sphalerite TeZn, biaxial ε∥ = +1.5%, (110) plane by DFT-PBEsol (remark: doubtful) => one-third of the trace of the high-frequency dielectric tensor 9.159; vs measured: unstrained TeZn (F-43m): electronic permittivity = 7.28 (300 K)
orthorhombic C5Si4Sn (Imm2), biaxial ε∥ = +1%, (001) plane by DFT-PBEsol (remark: doubtful) => one-third of the trace of the high-frequency dielectric tensor 7.793, orientationally averaged refractive index in the long-wavelength limit 2.792
zincblende BeS by DFT-PBEsol => one-third of the trace of the high-frequency dielectric tensor 5.384, orientationally averaged refractive index in the long-wavelength limit 2.320, ne − no 0.000
monoclinic I4PdPt (Pc) by DFT-PBEsol (remark: doubtful) => one-third of the trace of the high-frequency dielectric tensor 15.63, orientationally averaged refractive index in the long-wavelength limit 3.953
zinc-blende BP (F-43m) by DFT-PBEsol => one-third of the trace of the high-frequency dielectric tensor 9.337, orientationally averaged refractive index in the long-wavelength limit 3.056, ne − no 0.000; vs measured: electronic permittivity = 8.2 (zinc-blende), refractive index = 2.98 (single crystal, Brewster angle at 778 nm)
tetragonal Pb2SSe2Zn (I-4m2) by DFT-PBE (remark: doubtful) => one-third of the trace of the high-frequency dielectric tensor 8.158, orientationally averaged refractive index in the long-wavelength limit 2.856
cubic ClTl (Fm-3m), uniaxially strained by +2.25% along [001] by DFT-PBEsol => one-third of the trace of the high-frequency dielectric tensor 4.150; vs measured: unstrained ClTl (CsCl type, Pm-3m): electronic permittivity = 5.1 (infrared reflectivity oscillator fit)
MgCdZnSe3 (P3m1) by DFT-PBEsol (remark: doubtful) => one-third of the trace of the high-frequency dielectric tensor 6.574, orientationally averaged refractive index in the long-wavelength limit 2.564
wurtzite ZnSe (P63mc), +3% biaxial strain in the (0001) plane by DFT-PBEsol (remark: doubtful) => one-third of the trace of the high-frequency dielectric tensor 7.424, orientationally averaged refractive index in the long-wavelength limit 2.725; vs measured: unstrained ZnSe (cubic, F-43m): refractive index = 2.6 (single crystal, at 633 nm); unstrained ZnSe (phase not stated): electronic permittivity = 5.9 (optical dielectric constant)
α-quartz GeO2 (P3_121) by r²SCAN+D3(BJ)-ATM => one-third of the trace of the high-frequency dielectric tensor 3.036, orientationally averaged refractive index in the long-wavelength limit 1.742, ne − no 0.032; vs measured: refractive index = 1.735 (quartz), size of the birefringence = 0.04 (hexagonal); GeO2 (P42/mnm): electronic permittivity = 4.1 (in the basal plane)
halite (ClNa) by DFT-PBE => one-third of the trace of the high-frequency dielectric tensor 2.487, orientationally averaged refractive index in the long-wavelength limit 1.577, ne − no 0.000; vs measured: electronic permittivity = 2.2, refractive index = 1.544 (halite, cubic, at 589 nm)
β-N2SZr2, uniaxially strained by +3% along [1-100] by DFT-PBE => one-third of the trace of the high-frequency dielectric tensor 9.548, orientationally averaged refractive index in the long-wavelength limit 3.090
trigonal AsGa2P (P3m1), in the unit cell of Al2PAs by DFT-PBEsol (remark: doubtful) => one-third of the trace of the high-frequency dielectric tensor 11.83
Al4As3Sb (Amm2) by DFT-PBEsol (remark: doubtful) => one-third of the trace of the high-frequency dielectric tensor 10.49, orientationally averaged refractive index in the long-wavelength limit 3.239
β-NaFeO2-type MgN2Sn by DFT-PBEsol (remark: doubtful) => one-third of the trace of the high-frequency dielectric tensor 6.219, orientationally averaged refractive index in the long-wavelength limit 2.494
Ga3AlP4 (P3m1), -2% uniaxial strain along [0001] by DFT-PBEsol (remark: doubtful) => one-third of the trace of the high-frequency dielectric tensor 9.884, orientationally averaged refractive index in the long-wavelength limit 3.144
CsCu2Br3 (Cmcm), -3.6% biaxial strain in the (001) plane, other dimensions held by DFT-PBE => one-third of the trace of the high-frequency dielectric tensor 3.716, orientationally averaged refractive index in the long-wavelength limit 1.928
monoclinic Al3As2GaP2 (Pm), uniaxially strained by +0.8% along [001] by DFT-PBEsol (remark: doubtful) => one-third of the trace of the high-frequency dielectric tensor 9.659, orientationally averaged refractive index in the long-wavelength limit 3.108
rocksalt ClLi (Fm-3m), biaxial ε∥ = -1%, (001) plane by DFT (LDA) => one-third of the trace of the high-frequency dielectric tensor 3.120, orientationally averaged refractive index in the long-wavelength limit 1.766, ne − no 0.003; vs measured: unstrained ClLi (Fm-3m): electronic permittivity = 2.75 (optical); unstrained ClLi (NaCl type, Fm-3m): refractive index = 1.662 (at 589 nm, 291 K)
cubic ClCs (F-43m) by PBE+D4 => one-third of the trace of the high-frequency dielectric tensor 2.018; vs measured: ClCs (phase not stated): electronic permittivity = 2.6 (from n squared)
orthorhombic AuRbSe (Cmcm) by DFT-PBE => one-third of the trace of the high-frequency dielectric tensor 4.423, orientationally averaged refractive index in the long-wavelength limit 2.103
cubic HfO4Sn (F-43m) by DFT-PBEsol => one-third of the trace of the high-frequency dielectric tensor 2.293, orientationally averaged refractive index in the long-wavelength limit 1.514, ne − no 0.000
vacancy-ordered double perovskite Br6Rb2Sn (Fm-3m), in the unit cell of Rb2SnCl6 by DFT-PBE (remark: doubtful) => one-third of the trace of the high-frequency dielectric tensor 3.897, orientationally averaged refractive index in the long-wavelength limit 1.974
orthorhombic CdMg2O5Zn2 (Imm2) by DFT-PBEsol (remark: doubtful) => one-third of the trace of the high-frequency dielectric tensor 4.610, orientationally averaged refractive index in the long-wavelength limit 2.147
trigonal CdMg3Se6Zn2 (P3m1) by DFT-PBEsol (remark: doubtful) => one-third of the trace of the high-frequency dielectric tensor 6.037, orientationally averaged refractive index in the long-wavelength limit 2.457
trigonal InNPSc (P3m1) by DFT-PBE (remark: doubtful) => one-third of the trace of the high-frequency dielectric tensor 8.986
rocksalt ClK by PBE+D3(BJ) => one-third of the trace of the high-frequency dielectric tensor 2.347, orientationally averaged refractive index in the long-wavelength limit 1.532, ne − no 0.000; vs measured: electronic permittivity = 2.13 (rock-salt, square of optical refractive index), refractive index = 1.49 (at 1064 nm)
cubic AsB, biaxial ε∥ = +1%, (001) plane by PBE+D3 => one-third of the trace of the high-frequency dielectric tensor 9.929
rhombohedral InSbSe2Te (R3m) by PBE+D3(BJ) (remark: doubtful) => one-third of the trace of the high-frequency dielectric tensor 25.79
monoclinic BiCs2SbTe4 (C2/m) by DFT-PBEsol (remark: doubtful) => one-third of the trace of the high-frequency dielectric tensor 12.16, orientationally averaged refractive index in the long-wavelength limit 3.488
tetragonal ClHgI (P-4m2) by PBE+D3(BJ) (remark: doubtful) => one-third of the trace of the high-frequency dielectric tensor 6.076
tetragonal SeTe2Zn3 (I-4m2) by DFT-PBEsol (remark: doubtful) => one-third of the trace of the high-frequency dielectric tensor 8.969, orientationally averaged refractive index in the long-wavelength limit 2.995